Simulation summary

At the DFT-LDA level, a sheet of graphite (C) (P6₃/mmc) (2 layers) shows a cleavage energy of 0.1 J/m². At the r²SCAN level, the (11-20) surface of rhombohedral ordered In₀.₅Ga₀.₅N (R3m) (10.2 Å film) shows a computed bandgap energy of 0.9 eV. In experiments on In0.5Ga0.5N (alloy, wurtzite, P63mc), the band gap is 1.75 eV (film, 295 K, optical absorption). According to HSEsol, a sheet of Mn₂SbPSe₆ has a largest on-site spin moment of 4.219 μ_B. At the GGA-PBE level, the (11-20) surface of rhombohedral PbSnSb₂ (R3m) (4.1 Å film) shows an E_vac − E_F of 3.8 eV. According to RPBE, a sheet of SnZrS₄ has a conduction band minimum below the vacuum level of 6.1 eV. According to SevenNet-0 (machine-learned potential), Al8P7Sb (Cm) has a V/N of 22 Å3/atom. At the PBE+D3(BJ) level, Fe substituting for Mo (site 2 of 2) in WMo2ReS8 (Pmm2) (1 in 4) shows a ΔE_sub of 2.7 eV. At the GGA-PBEsol level, a Nb-on-Hf substitution in B1 HfN (1 in 27) shows an average DOS within approximately ±0.4 eV of the Fermi level of 0.293 states/eV per atom. According to GGA-PBE, rhombohedral Al₂CS (R3m) (under -3.6% of biaxial strain in the (0001) plane (on the ordered crystal's own axes)) has a computed largest eigenvalue gap in the neighborhood of the Fermi level of 0.650 eV and a computed energy separation between the highest filled and lowest empty states of 0.650 eV. According to GGA-PBEsol, a N-on-C substitution in rhombohedral Zr₃C₂ (R-3c) (6.25% N) has an average DOS within approximately ±0.4 eV of the Fermi level of 0.609 states/eV per atom. At the GGA-PBEsol level, hcp Mg shows a V/N of 22 Å3/atom. Experiment gives it a volume of 23.79 Å³/atom (diffraction). According to PBE+D3, the (001) surface of orthorhombic BaCl₂ (Pnma) (18.7 Å film) has a conduction band minimum below the vacuum level of 1.5 eV. At the HSE06@PBE level, monoclinic SeS₂ (C2) shows a computed bandgap energy of 2.1 eV. At the RPBE level, the (001) surface of monoclinic HfSe₂ (P2₁/c) (13.2 Å film) shows an ionisation energy of 5.2 eV. At the HSE06@PBE level, a sheet of rhombohedral ordered GaSe₀.₅S₀.₅ (R3m) (2 layers) (remark: doubtful) shows a conduction band minimum below the vacuum level of 3.4 eV. At the GGA-PBE level, the neutral N vacancy (next to 3 Ga and 1 In) in hexagonal InGa₂N₃ (P6₃mc) (36-atom cell, from the pure elements) shows a formation energy of 2.6 eV. At the SCAN level, C substituting for N (site 5 of 6) in ScInN2 (Pmm2) (16.7% C) (remark: doubtful: the moment doesn't fit the electron count, so bands are partly filled on this k-mesh) shows a total magnetic moment per cell of 0.779 μ_B and a largest on-site spin moment of 0.290 μ_B. According to GGA-PBEsol, a neutral H interstitial in rock-salt PbTe (Fm-3m) (32-atom cell) has a greatest distance moved by any host atom of 0.272 Å. According to DFT-LDA, cubic Rb₃Bi (Fm-3m) has a formation enthalpy of -0.4 eV per atom. According to DFT-LDA, trigonal ordered Cd₀.₅Zn₀.₅O (P3m1) has a bulk modulus B of 128 GPa. According to PBEsol+D3(BJ), Ca4Te3Se (Pm-3m) has a bulk modulus B of 49 GPa. At the GGA-PBEsol level, orthorhombic ordered Hf₀.₅Ti₀.₅Ge (Amm2) shows an a of 7.479 Å, a b-axis lattice constant of 3.802 Å, a lattice parameter c of 4.774 Å, a mass density of 9.092 g/cm^3, an average nearest-neighbor distance ⟨d_NN⟩ of 2.638 Å and a minimum interatomic distance of 2.605 Å. According to RPBE, a N-on-O substitution in rhombohedral Ba₂LaTaO₆ (R-3) (16.7% N) has a total magnetic moment per cell of 1 μ_B and a largest on-site spin moment of 0.811 μ_B. At the GGA-PBEsol level, the (100) surface of MnP-type NiSi (7.6 Å film) shows a surface energy per unit area of 2.4 J/m².